HSbS<sub>2</sub> (space group C2/m) by rev-vdW-DF2 => frequency of the lowest Γ-point optical mode (negative values denote imaginary frequencies) 44.76 1/cm, onset energy of strong light absorption (abs. coeff. 10/μm) 2.261 eV, spectral reflectance at 589 nm 35.16 %, optical constant n at 589 nm 3.880, extinction coefficient at 589 nm 0.346, optical constant n at 193 nm 1.042
CrB-type MnB, +2% biaxial strain parallel to (001) by r²SCAN (remark: doubtful) => V/N 9 Å3/atom; vs expt.: unstrained MnB (Pnma): volume 8.58 Å³/atom (diffraction)
silver indium fluoride (Ag<sub>2</sub>InF<sub>5</sub>) (space group Cmcm) by SevenNet-0+D3(BJ) (machine-learned potential) => V/N 18 Å3/atom
NbAsP (space group P2/c) by PBEsol => V/N 17 Å3/atom
Ti3Mo5 (space group Imm2) by PET-OMAD-S (machine-learned potential) (remark: without LO-TO splitting) => ω<sub>max</sub>(Γ) 282 1/cm
nickel phosphide (Ni<sub>3</sub>P<sub>2</sub>) (space group P-4m2) by PBEsol => V/N 12 Å3/atom
ZnSiO<sub>3</sub> (space group R32), -1% biaxial strain parallel to (0001) by PBEsol => lattice parameter along the a axis 4.867 Å, unit-cell parameter c 12.85 Å, crystal density 5.348 g/cm3, ⟨d<sub>NN</sub>⟩ 1.830 Å, shortest O nearest-neighbour distance 1.782 Å, distance from O to its farthest first-shell neighbor 1.935 Å; vs expt.: unstrained ZnSiO3 (ilmenite, R-3): density 5.253 g/cm³ (X-ray density, powder X-ray diffraction)
ZrSiC<sub>2</sub> (space group P6<sub>3</sub>mc) by PBEsol => V/N 13 Å3/atom